DFT results

| formula | space group | system | functional | theoretical band gap [eV] | experimental value |
|---|---|---|---|---|---|
| Cu2LuO2ScSe2 | P4mm | - | HSE06 | 2.3 | - |
| ZrTi3Se12 | Cm | -1% uniaxial strain along [100] | HSE06+D3 | 0.8 | - |
| Mo2SSe2Te | P3m1 | - | HSE06 | 0.9 | - |
| ilmenite LN | - | uniaxial [1-100] strain of +2.25%, laterally clamped | QSGW | 6.9 | unstrained LiNbO3 (R3c): optical gap 3.85 eV (single crystal, congruent composition, absorption edge at 322 nm) |
| cubic antiperovskite Ca3GeO | Pm-3m | +3% biaxial strain in the (001) plane, other dimensions held | WC | 0.0 | Ca3GeO (Imma): optical gap 0.8 eV (from a Tauc plot for a direct gap, at room temperature, by diffuse reflectance, on a pressed powder) |
| In3Al5As3Sb5 | R3m | - | HSE06 | 0.4 | - |
| CuO4Pt | I41md | - | HSE06 | 0.0 | - |
| zirconium germanate | Cm | with the lattice vectors of TiGeO4 | GW (G₀W₀@PBEsol) | 5.5 | - |